Thermal expansion at 300 K, by material and method

4H-SiC: calculated: r2SCAN 2.5 10⁻⁶/K; PET-OMAD-S (machine-learned potential) 2.358 10⁻⁶/K; PBEsol 2.27 10⁻⁶/K | measured: 4 10⁻⁶/K (4H); 4.67 10⁻⁶/K (4H, n-type); 4.47 10⁻⁶/K (4H)
wurtzite AlN: calculated: LDA 2.738 10⁻⁶/K; PET-OMAD-S (machine-learned potential) 3.36 10⁻⁶/K; first-order quasi-harmonic phonons in HSE06 (with r2SCAN's k-mesh correction) 2.9 10⁻⁶/K; fully quasi-harmonic phonons in HSE06 (with r2SCAN's k-mesh correction) 2.9 10⁻⁶/K; PBEsol 2.964 10⁻⁶/K; r2SCAN 2.86 10⁻⁶/K | measured: 4 10⁻⁶/K (wurtzite); 5.7 10⁻⁶/K (crucible material); 4.3 10⁻⁶/K (wurtzite, ceramic, 293 to 473 K, hot-pressed)
rutile NiF2 (P42/mnm): calculated: r2SCAN+U 7.9 10⁻⁶/K; r2SCAN+U, quasi-harmonic to first order 7.6 10⁻⁶/K | measured: 9 10⁻⁶/K (rutile, along c, 298 K); 7.2 10⁻⁶/K (rutile, in the basal plane, 298 K)
SrB6 (Pm-3m): calculated: PBEsol 4.64 10⁻⁶/K; PET-OMAD-S (machine-learned potential) 5.496 10⁻⁶/K | measured: 6.7 10⁻⁶/K (CaB6 type)
silver subfluoride (Ag2F): calculated: PET-OMAD-S (machine-learned potential) 21.02 10⁻⁶/K; PBEsol 23.58 10⁻⁶/K | measured: 23 10⁻⁶/K (295 K, neutron powder diffraction)
orthorhombic CaCl2 (Pnnm): calculated: PBEsol 22.95 10⁻⁶/K; r2SCAN 19.1 10⁻⁶/K | measured: 22.3 10⁻⁶/K (300 to 463 K)
ThGeO4 (I41/amd): calculated: r2SCAN, fully quasi-harmonic 2.5 10⁻⁶/K; r2SCAN, quasi-harmonic to first order 2.4 10⁻⁶/K | measured: 2.1 10⁻⁶/K (β, zircon, along a, 293 to 793 K); 5 10⁻⁶/K (β, zircon, along c, 293 to 1293 K)
ZnAl2O4 spinel (Fd-3m): calculated: a learned potential, quasi-harmonic to first order, on a structure that the potential relaxed and DFT didn't 5.3 10⁻⁶/K; first-order quasi-harmonic phonons in HSE06 (with r2SCAN's k-mesh correction) 5.8 10⁻⁶/K; r2SCAN, quasi-harmonic to first order 5.7 10⁻⁶/K; r2SCAN 5.7 10⁻⁶/K; fully quasi-harmonic phonons in HSE06 (with r2SCAN's k-mesh correction) 5.9 10⁻⁶/K | measured: 8.7 10⁻⁶/K (spinel)
fluorite-type SrCl2: calculated: PET-OMAD-S (machine-learned potential) 23.57 10⁻⁶/K; LDA 19.57 10⁻⁶/K; r2SCAN 21.98 10⁻⁶/K; PBEsol 22.87 10⁻⁶/K | measured: 24.2 10⁻⁶/K (300 K, cast, smoothed values, fused quartz push-rod dilatometry); 20.8 10⁻⁶/K (273 K, constant term of fitted polynomial, slightly extrapolated to 0 °C, X-ray diffraction)
beta-Ga2Se3 (Cc): calculated: PBEsol 10.29 10⁻⁶/K; PET-OMAD-S (machine-learned potential) 13.82 10⁻⁶/K; r2SCAN 10 10⁻⁶/K | measured: 8.9 10⁻⁶/K (monoclinic)
La2Zr2O7 (Fd-3m): calculated: r2SCAN, fully quasi-harmonic 10.5 10⁻⁶/K; PBEsol, quasi-harmonic to first order 10.3 10⁻⁶/K; PBEsol, fully quasi-harmonic 11.1 10⁻⁶/K; r2SCAN, quasi-harmonic to first order 9.7 10⁻⁶/K; r2SCAN 9.7 10⁻⁶/K | measured: 9.1 10⁻⁶/K (pyrochlore, 293 to 1273 K, mean value); 9 10⁻⁶/K (298 to 1273 K); 8.816 10⁻⁶/K (polycrystal, 98.75% dense, 295 to 1473 K, dilatometry); 9.18 10⁻⁶/K
PrB6 (Pm-3m): calculated: PBEsol, fully quasi-harmonic 6.8 10⁻⁶/K; PBEsol, quasi-harmonic to first order 6.5 10⁻⁶/K | measured: 7.5 10⁻⁶/K (293 to 1073 K)
LaTe (Fm-3m): calculated: PET-OMat, quasi-harmonic to first order, on a structure that the potential relaxed and DFT didn't, by a learned potential 12.6 10⁻⁶/K | measured: 18 10⁻⁶/K (293 to 573 K, X-ray)
Cu3SbSe4 (I-42m): calculated: r2SCAN 11 10⁻⁶/K; r2SCAN, quasi-harmonic to first order 11 10⁻⁶/K | measured: 12.4 10⁻⁶/K (300 K)
NdS (Fm-3m): calculated: PBEsol 10.8 10⁻⁶/K; PBEsol, quasi-harmonic to first order 10.2 10⁻⁶/K | measured: 15.35 10⁻⁶/K (300 to 1350 K, dilatometry)
1T-ZrS2: calculated: r2SCAN+rVV10 13.3 10⁻⁶/K | measured: 11.7 10⁻⁶/K (300 to 1273 K)